Simulation summary

formula & space group & system & method & remark & result & expt. \\
\hline
wurtzite CdSe & P63mc & (10-10) surface, 7.5 Å film & hybrid DFT (HSE06) & - & E_vac − E_CBM 3.99 eV & CdSe (P63mc): electron affinity 4.95 eV (approximate value) \\
CoNi₃Si₈ & Pm3̄m & zinc incorporated on the nickel sublattice, 1 in 6 & rSCAN & doubtful: it includes the strain energy of another functional's geometry & ΔE_sub 3.38 eV & - \\
MoReS₂Te₂ & Imm2 & (110) surface plane, 15.1 Å film & DFT (PBE) & - & mean density of states in a window of roughly ±0.2 eV centred on E_F 0.302 states/eV per atom & - \\
ordered Al₀.₅In₀.₅N & P4/mmm & (110) surface plane, 6.6 Å film & DFT (PBEsol) & - & VBM depth below vacuum 3.72 eV & - \\
Te₂Se & C2 & (100) surface plane, 10.8 Å film & LDA+SOC & doubtful: it includes the strain energy of another functional's geometry & surface energy 0.31 J m⁻² & - \\
AuCu₃O₂ & R3̄m & (0001) surface plane, 5.8 Å film & WC & - & VBM depth below vacuum 5.77 eV & - \\
AlB₃N₄ & - & 2D sheet & DFT-LDA & - & VBM depth below vacuum 5.89 eV & - \\
Zr3TiSe8 & - & sheet & MACE-MPA-0+D3(BJ) (machine-learned potential) & - & E_form -1.17 eV per atom & - \\
ordered Mg₀.₅Cd₀.₂₅Zn₀.₂₅S & R3m & phosphorus incorporated on the sulfur sublattice (next to 3 Mg and 1 Zn), 1 in 16 & DFT (PBEsol) & doubtful: the moment doesn't fit the electron count, so bands are partly filled on this k-mesh & total spin magnetic moment of the cell 0.778 Bohr magnetons; largest local magnetic moment (spin contribution) 0.228 Bohr magnetons & - \\
SrSi₂ & P4₃32 & - & WC & - & volume 23.1 Å³/atom & volume 23.26 Å³/atom (diffraction) \\
GeSb₂Se₂Te₂ & R3̄m & bismuth incorporated on the selenium sublattice, 1 in 8 & optB88-vdW & doubtful: it includes the strain energy of another functional's geometry & ΔE_sub 0.89 eV & - \\
ordered Hf₀.₅Ti₀.₅O₂ & P2₁/m & neutral hafnium vacancy defect, 24-atom cell & DFT (PBEsol) & - & mean outward NN displacement Δr around the defect -0.119 Å; maximum host-atom displacement 0.949 Å & - \\
PtIr₂PdGe₂Si₂ & Pm & - & DFT (PBEsol) & - & E_form -0.60 eV per atom & - \\
Si₄C₃Ge & Amm2 & antimony incorporated on the germanium sublattice, 1 in 4 & MACE-MPA-0 (machine-learned potential) & - & ΔE_sub 1.59 eV & - \\
LiSbTe₂ & R3̄m & (112̄0) surface plane, 4.3 Å film & PBE+D3(BJ) & - & E_vac − E_CBM 3.16 eV & - \\
ScSbSe₂Te & R3m & 2D sheet, 1 layer & vdW-DF-cx & - & calculated E_g (direct) 1.406 eV & - \\
ordered Mg₀.₂₅Zn₀.₇₅SiO₃ & C2 & - & DFT (PBEsol) & - & average distance d_avg from Zn to the 4 nearest atoms 1.937 Å; average distance d_avg from Mg to the 4 nearest atoms 1.934 Å & - \\
Mo & Im3̄m & (111) surface plane, 4.5 Å film & DFT (PBEsol) & - & surface energy 3.30 J m⁻² & Mo (Im-3m): mean surface energy 1.96 J/m² (solid at melting point) \\
RuNiSi₄ & P4/mmm & (101) surface plane, 6.4 Å film & DFT (PBE) & - & surface energy 1.07 J m⁻² & - \\
Si₅C₃ & Cm & - & Tersoff (force field) & - & volume 12.5 Å³/atom & - \\
In₂GaP₃ & I4̄m2 & neutral gallium-on-phosphorus antisite (next to 2 Ga and 2 In), under -1% of biaxial strain in the (001) plane (on the ordered crystal's own axes), 30-atom cell, from the pure elements & DFT (PBEsol) & - & defect formation enthalpy ΔH_f 2.18 eV & - \\
Sr₂CuO₃ & Immm & (010) surface plane, 4.0 Å film & DFT (PBE) & - & mean density of states in a window of roughly ±0.2 eV centred on E_F 0.711 states/eV per atom & - \\
Fe₂Co₂PtNi & Amm2 & (010) surface plane, 3.6 Å film & DFT (PBEsol) & - & surface energy 2.69 J m⁻² & - \\
CoNiCu2 & Pmm2 & - & EAM (force field) & - & volume 11.4 Å³/atom & - \\